First-principles data

crystal, symmetry, case, functional, calculated band gap [eV], measured
BaCa2P2, P-3m1, +3% uniaxial strain along [11-20], LDA, 1.25, -
CrRh2, P63/mmc, +2% biaxial strain in the (11-20) plane, HSE, 0.00, -
TlLaHgBr6, P312, at 1 GPa, HSEsol, 2.72, -
LuHBr2, P63/mmc, -, MS-PBEl, 3.94, -
AgScSe2, P3m1, in the ScAgS2 lattice, HSE, 1.71, -
La2O5Se2Zr2, I4/mmm, pressurized to 6 GPa, r²SCANh+SOC, 2.54, -
monoclinic Cu2S3Si, Cc, -, HSEsol+SOC, 2.57, band gap = 2.56 eV (powder)
Ir2Mo5Nb, P-4m2, -, HSE, 0.00, -
AuIn, P63/mmc, -, GGA-PBEsol, 0.00, "AuIn (phase not stated): band gap = 0 eV (a metal, no gap)"
ordered In0.5Al0.5S, P-1, -, HSE, 0.88, -
Cs2CuF6K, Fm-3m, "-2.4% (111) biaxial strain, out-of-plane dimension fixed", GW (G0W0@HSE06), 6.61, -
InO, I4/mmm, -, revPBE0, 2.30, -
ordered Cs0.5Rb0.5SnF3, Pm, in the CsRbGe2F6 lattice, HSE, 3.33, -
CdGeSiSrZn, C2, -, GGA-PBEsol, 0.00, -
CaO4Y2, Cmcm, -, r²SCAN+D3(BJ), 3.67, -
LuTaN2O, Ima2, -, HSE, 2.02, -
MgSrZn5, I-4m2, -, LDA, 0.00, -
InLiS2, P-3m1, -, r²SCAN, 2.36, InLiS2 (Pna21): band gap = 3.57 eV (298 K)
B6Ni5Pd, Cm, -, LDA, 0.00, -
Nb4ScTa3, P4/mmm, -, HISS, 0.00, -
ordered PbCdS1.5Se0.5, R-3m, [1-100]–[0001] shear strain: +3.6%, r²SCAN, 0.88, -
CGaW2, P63/mmc, pressurized to 1.5 GPa, HSE12, 0.00, -
ordered Rb0.5Li0.5NaSe0.5S0.5, Imm2, -, DD-r²SCANH, 3.90, -
BaO3Zr, I4/mcm, -, DD-r²SCANH, 5.61, "BaO3Zr (Pm-3m): band gap = 4.93 eV (powder, diffuse reflectance)"